Computed values

Task: estimate the r2SCAN meta-GGA result for half-Heusler ZrCoAs.
Answer: bulk modulus 164 GPa

Q: What does GGA-PBE give for GaB2P3 [P3m1, trigonal]?
A: The elastic constant C44 is 75.82 GPa, the Poisson's ratio (Hill average) is 0.208, the Vickers hardness (empirical estimate) is 12.61 GPa, the longitudinal speed of sound in a polycrystal is 8.083 km/s, the transverse speed of sound in a polycrystal is 4.905 km/s and the elastic Debye temperature is 658.9 K.

Task: estimate the GGA-PBEsol result for rutile IrO2 (under biaxial strain of +2.4% in the (001) plane).
Answer: volume 10.8 Å³ per atom
Experiment gives unstrained IrO2 (P42/mnm) a volume of 10.68 Å³/atom (diffraction).

Q: What does r2SCAN meta-GGA give for hexagonal La2O2S [P-3m1, trigonal] (under biaxial strain of +1.6% in the (0001) plane)?
A: The hole mass (harmonic mean over directions) is 1.813 m_e, the energy relative to the unstrained cell is 5.347 meV/atom and the mean in-plane stress, positive in tension is 2.730 GPa.